Simulation summary

* rhombohedral LiIrSSe (space group R3m, rhombohedral): PBE0 mean atomic volume 21 Å³/atom
* hexagonal MgSi5 (space group P-6m2, hexagonal): r2SCAN+rVV10 calculated energy gap 0.0 eV
* Ba2LaNbO6 (space group C2/m), +1% uniaxial strain along [010]: HSE06 calculated energy gap 4.6 eV
* orthorhombic Ba6Sr2MgCa3 (space group Imm2, orthorhombic): GAM (remark: without LO-TO splitting) highest optical phonon frequency at Γ 145 cm-1
* PbSb2O6-type CaSb2O6 (space group P-31m, trigonal), -4.5% (0001) biaxial strain: PBEsol mean atomic volume 13 Å³/atom; vs measured: unstrained CaSb2O6 (P-31m): volume = 13.27 Å³/atom (294 K, diffraction)
* Cs3NaMo2O8 (space group P-3m1): r²SCAN m_e* 4.13 m_0
* NbNi2Al (space group P63/mmc): PBEsol mean atomic volume 13 Å³/atom
* trigonal SiSe2 (space group P-3m1, trigonal): rVV10 mean atomic volume 22 Å³/atom; vs measured: SiSe2 (Ibam): volume = 28.25 Å³/atom (diffraction)
* Al3NP2 (space group C222): PBEsol mean atomic volume 16 Å³/atom
* trigonal ordered Ba0.25Sr1.75Au (space group P3m1, trigonal): rVV10 electronic DOS in a window of about ±0.4 eV centered on the Fermi energy 0.777 states/eV per atom
* tetragonal Sr2ZnTe2F2 (space group P-4m2, tetragonal): HSE06 calculated min. direct gap 2.703 eV
* tetragonal Ti4TaRu3Al2 (space group P4mm, tetragonal): r²SCAN mean atomic volume 15 Å³/atom